Calculated properties

The V_Si⁰ defect (next to 4 Ge) in Si3CGe2 (space group P3m1, no. 156) (24-atom cell) was studied in DFT-r2SCAN, where its near-Fermi-level density of states (DOS, window half-width ≈ 0.4 eV) equals 0.211 states/eV per atom.
Within r2SCAN+rVV10, an atomically thin sheet of α-Bi2Se3 (2 layers) is found to have a theoretical bandgap of 0.82 eV. Measurements on Bi2Se3 (tetradymite-type, 6 quintuple layers, R-3m) find an optical gap of 0.5 eV (few layers, film, 6 layers, optical absorption).
Within rev-vdW-DF2, the Al_Mo defect in ordered W0.5Mo0.5S2 (space group Pmmn, no. 59) (12.5% Al) (remark: doubtful: the moment doesn't fit the electron count, so bands are partly filled on this k-mesh) is found to have a net μ_spin per cell of 0.897 Bohr magnetons and a largest single-site spin moment (m_max) of 0.205 Bohr magnetons.
Within WC, the (100) face of ordered Mg0.8Zn0.2O (space group C2/m, no. 12) (8.6 Å film) (remark: doubtful: it includes the strain energy of another functional's geometry) is found to have a surface energy γ of 3.45 J/m^2.